1. NaVO2F2 (space group P21), Ta substituting for V, 1 in 4: PBEsol calculated largest gap near E$_{F}$ 2.338 eV, calculated energy separation between the highest filled and lowest empty states 2.338 eV
2. Cs$_{2}$AuBi (space group Cmcm), neutral V$_{Bi}$, simulation box of 32 atoms: rMS-RPBEl calculated largest gap near E$_{F}$ 0.776 eV, calculated energy separation between the highest filled and lowest empty states 0.000 eV
3. Pb$_{7}$Se$_{6}$Te (space group R$\bar{3}$m): r²SCAN calculated largest gap near E$_{F}$ 0.706 eV, calculated energy separation between the highest filled and lowest empty states 0.706 eV
4. K2Cu3Se4O12 (space group P-1): HISS (remark: doubtful) calculated largest gap near E$_{F}$ 4.230 eV
5. Y$_{2}$ScN$_{3}$ (space group Cmc2$_{1}$), Cd$_{Sc}$, 25% Cd substitution: PBEsol calculated largest gap near E$_{F}$ 1.044 eV, calculated energy separation between the highest filled and lowest empty states 0.000 eV
6. Ga$_{3}$AlP$_{2}$As$_{2}$ (space group Amm2), neutral As$_{i}$, simulation box of 32 atoms: HSE06 calculated largest gap near E$_{F}$ 0.804 eV, calculated energy separation between the highest filled and lowest empty states 0.446 eV, cell spin magnetic moment 1 Bohr magnetons, maximum local spin moment 0.188 Bohr magnetons
7. zinc-blende ZnS (space group F$\bar{4}$3m), Ni$_{Zn}$, 1-in-16 replacement: HSE06 calculated largest gap near E$_{F}$ 1.126 eV, calculated energy separation between the highest filled and lowest empty states 1.070 eV, cell spin magnetic moment 2 Bohr magnetons, maximum local spin moment 1.503 Bohr magnetons [expt.: undoped ZnS (zincblende, F-43m): band gap = 3.68 eV (300 K)]
8. tetragonal Ag2BeGeS4 (space group I-4), substitutional Se impurity at the S site, 12.5% Se doping: BEEF-vdW calculated largest gap near E$_{F}$ 1.530 eV, calculated energy separation between the highest filled and lowest empty states 1.530 eV
9. Al6AsSb5 (space group Cm), neutral Sb-on-Al antisite (site 3 of 6), 48-atom cell: PBEsol (remark: doubtful: it relaxed to a cell whose proportions differ from the given one's by over 8%) calculated largest gap near E$_{F}$ 0.292 eV, calculated energy separation between the highest filled and lowest empty states 0.202 eV
10. SnGe$_{3}$SeTe$_{3}$ (space group Cm), neutral Te$_{Se}$, simulation box of 48 atoms: HSEsol calculated largest gap near E$_{F}$ 0.475 eV, calculated energy separation between the highest filled and lowest empty states 0.475 eV
11. Ca$_{4}$Sn$_{3}$GeN$_{8}$ (space group R$\bar{3}$m), Sb$_{Sn}$, 1-in-6 replacement: HSE06 calculated largest gap near E$_{F}$ 2.087 eV, calculated energy separation between the highest filled and lowest empty states 0.000 eV
12. SrBi2O4 (space group C2/m): HSE06 calculated largest gap near E$_{F}$ 3.733 eV, calculated energy separation between the highest filled and lowest empty states 3.733 eV
13. Cs3KS2 (space group P-4m2), Sr substituting for Cs (site 2 of 3), 1 in 12: HSE06 calculated largest gap near E$_{F}$ 2.190 eV, cell spin magnetic moment 1 Bohr magnetons, maximum local spin moment 0.008 Bohr magnetons
14. Ge$_{13}$Si (space group R3): DD-r²SCANH calculated largest gap near E$_{F}$ 0.773 eV, calculated energy separation between the highest filled and lowest empty states 0.773 eV
15. zircon lutetium orthovanadate, Au$_{V}$, 1-in-8 replacement: r²SCAN0 calculated largest gap near E$_{F}$ 3.432 eV, calculated energy separation between the highest filled and lowest empty states 3.432 eV [expt.: undoped LuVO4 (I41/amd): band gap = 3.79 eV (normal-incidence reflectance maximum)]
16. YSc4In3N8 (space group P2/m), Lu substituting for Sc (site 2 of 2), 1 in 12: HSE06 calculated largest gap near E$_{F}$ 2.155 eV, calculated energy separation between the highest filled and lowest empty states 2.155 eV
17. CrVMoO$_{7}$ (space group P$\bar{1}$), Sn$_{Cr}$, 1-in-4 replacement: r²SCAN (remark: doubtful) calculated largest gap near E$_{F}$ 1.709 eV
18. 2H delafossite copper aluminum oxide: HSE06 calculated largest gap near E$_{F}$ 3.485 eV, calculated energy separation between the highest filled and lowest empty states 3.485 eV
19. W3MoSe3Te5 (space group Cm), neutral Te vacancy (site 2 of 5), 24-atom cell: r²SCAN+rVV10 calculated largest gap near E$_{F}$ 0.462 eV, calculated energy separation between the highest filled and lowest empty states 0.462 eV
20. Zn$_{8}$S$_{5}$Se$_{3}$ (space group Pmm2), Br$_{Se}$ (site 2 of 2), 1-in-6 replacement: HSE06 calculated largest gap near E$_{F}$ 2.711 eV, calculated energy separation between the highest filled and lowest empty states 0.000 eV
21. CaScCuS$_{3}$ (space group Cmcm): HISS calculated largest gap near E$_{F}$ 2.358 eV, calculated energy separation between the highest filled and lowest empty states 2.358 eV
22. silicon carbide (SiC) (space group P3m1), Co$_{Si}$ (site 4 of 5), 1-in-20 replacement: HSE03 (remark: doubtful) calculated largest gap near E$_{F}$ 0.490 eV [expt.: undoped SiC (α, P63mc): band gap = 3.03 eV (0 K, indirect)]
23. LiC$_{2}$HO$_{2}$ (space group P$\bar{1}$), N$_{O}$ (site 2 of 2), 1-in-16 replacement: HSE06 (remark: doubtful: the cell isn't fully relaxed) calculated largest gap near E$_{F}$ 3.802 eV, calculated energy separation between the highest filled and lowest empty states 3.802 eV, cell spin magnetic moment 1 Bohr magnetons, maximum local spin moment 0.467 Bohr magnetons
24. Rb2LiVS4 (space group Fddd): r²SCAN calculated largest gap near E$_{F}$ 1.844 eV, calculated energy separation between the highest filled and lowest empty states 1.844 eV
25. In$_{2}$Ga$_{2}$S$_{3}$Se (space group R3m), neutral V$_{Se}$, simulation box of 32 atoms: AK13 calculated largest gap near E$_{F}$ 0.879 eV, calculated energy separation between the highest filled and lowest empty states 0.879 eV
26. Zn3Mo2O9 (space group P21/m), Ga substituting for Zn (site 3 of 3), 1 in 6: M06-SX calculated largest gap near E$_{F}$ 3.507 eV, calculated energy separation between the highest filled and lowest empty states 0.908 eV, cell spin magnetic moment 0.998 Bohr magnetons, maximum local spin moment 0.735 Bohr magnetons
27. tellurium trioxide (TeO$_{3}$) (space group R$\bar{3}$c), Ge$_{Te}$, 1-in-8 replacement: PBEsol calculated largest gap near E$_{F}$ 1.240 eV, calculated energy separation between the highest filled and lowest empty states 0.027 eV [expt.: undoped TeO3 (R-3c): band gap = 3.1 eV (reanalysis of a published diffuse reflectance spectrum)]
28. NaAg2AlF6 (space group R-3), neutral H interstitial, 30-atom cell: HSE06 (remark: doubtful) calculated largest gap near E$_{F}$ 1.598 eV
29. AcZnPO (space group P4/nmm): HSE06 calculated largest gap near E$_{F}$ 1.302 eV, calculated energy separation between the highest filled and lowest empty states 1.302 eV
30. triclinic CaGe$_{2}$O$_{5}$, Ta$_{Ca}$, 1-in-4 replacement: HSE06 calculated largest gap near E$_{F}$ 2.163 eV, calculated energy separation between the highest filled and lowest empty states 1.026 eV, cell spin magnetic moment 1 Bohr magnetons, maximum local spin moment 0.137 Bohr magnetons
31. MgZn$_{7}$O$_{8}$ (space group I$\bar{4}$2m): HSE06 calculated largest gap near E$_{F}$ 2.698 eV, calculated energy separation between the highest filled and lowest empty states 2.698 eV
32. InGaAlN$_{3}$ (space group P6$_{3}$mc), neutral In$_{Al}$, simulation box of 48 atoms: HSE06 calculated largest gap near E$_{F}$ 2.059 eV, calculated energy separation between the highest filled and lowest empty states 2.059 eV